Simulation summary

At the SevenNet-l3i5+D3(BJ) (machine-learned potential) level, SO<sub>2</sub>Cl<sub>2</sub> [Fdd2] shows a mean atomic volume of 21.3 Å³ per atom.
At the DFT-PBEsol level, CrTe<sub>2</sub> [Pnnm] (remark: not the ground state) shows a theoretical energy gap of 0.00 eV.
According to DFT-r2SCAN, L12 Ni<sub>3</sub>Pt [Pm-3m] (+1.5% uniaxial deformation along [110]) has a magnetic moment of 0.70 Bohr magnetons per atom. Experimentally, unstrained Ni3Pt (Cu3Au type, Pm-3m) has a saturation moment per atom of 0.415 μB (0 K, ordered state).
At the SevenNet-0 (machine-learned potential) level, Nb<sub>4</sub>Li<sub>3</sub>NaO<sub>12</sub> [Im-3m] shows a mean atomic volume of 12.8 Å³ per atom.
According to r2SCAN+rVV10+SOC, CCl<sub>3</sub>F<sub>3</sub>Sn [C2/m] (remark: doubtful) has an electron effective mass of 2.36 m₀.
At the HISS level, Bi<sub>2</sub>UO<sub>6</sub> [P-3m1] shows a theoretical E<sub>g</sub>^dir of 3.750 eV and a hole eff. mass (directional harmonic avg.) of 1.295 m₀.
At the DFT-PBEsol level, Fe2Mn3Pt [P-3m1] (-2.4% biaxial strain in the (0001) plane) shows an a of 3.977 angstrom, a length of lattice vector c of 5.126 angstrom, a crystal density of 11.15 g cm⁻³, a mean nearest-neighbor separation of 2.427 angstrom, a min. Pt–1NN distance of 2.502 angstrom and a longest center-to-vertex distance in the Pt coordination polyhedron of 2.563 angstrom.
At the DFT-r2SCAN level, K<sub>3</sub>SiF<sub>7</sub> [P4/mbm] shows a mean atomic volume of 14.5 Å³ per atom.
According to DFT-PBEsol, Sn<sub>2</sub>Pd<sub>2</sub>Nd [I4/mmm] has a DOS near E<sub>F</sub> (about ±0.2 eV) of 2.125 states/eV per atom, a spin polarization near E<sub>F</sub> of 69.27 % and a maximum local spin moment of 3.179 Bohr magnetons.
At the DFT-PBEsol level, CoNbHfGe<sub>2</sub> [C2/m] (+2% biaxial strain parallel to (001), zero out-of-plane strain) shows a DOS near E<sub>F</sub> (about ±0.2 eV) of 0.589 states/eV per atom, a strain energy per atom of 15.04 meV/atom and an average in-plane stress (tensile positive) of 7.627 GPa.
At the mBJ level, Zn<sub>4</sub>Mg<sub>4</sub>S<sub>7</sub>Se [P3m1] shows an electron effective mass of 0.30 m₀.
At the HSE06+D3(BJ) level, VB<sub>2</sub>F<sub>8</sub> [C2/m] shows a maximum local spin moment of 2.738 Bohr magnetons.
At the DFT-HSE06 level, CaBaNH [P6<sub>3</sub>mc] (+2.4% uniaxial deformation along [0001]) (remark: doubtful: two programs disagree under PBEsol) shows an electron effective mass of 2.36 m₀.
At the DFT-HSE06 level, orthorhombic inverse perovskite Ca<sub>3</sub>SiO [Pnma] (-2.25% uniaxial deformation along [100]) shows a mean atomic volume of 20.6 Å³ per atom. Experiment gives unstrained Ca3SiO (Pnma) a volume of 20.98 Å³/atom (diffraction).
According to PET-OMAD-S (machine-learned potential), ScHf2N3 [P-3m1] has a compression modulus of 234 GPa.
According to DFT (LDA), AlGa<sub>3</sub>Zn<sub>2</sub>O<sub>8</sub> [R-3m] (+3.6% shear deformation between [1-100] and [0001]) has a theoretical energy gap of 2.75 eV.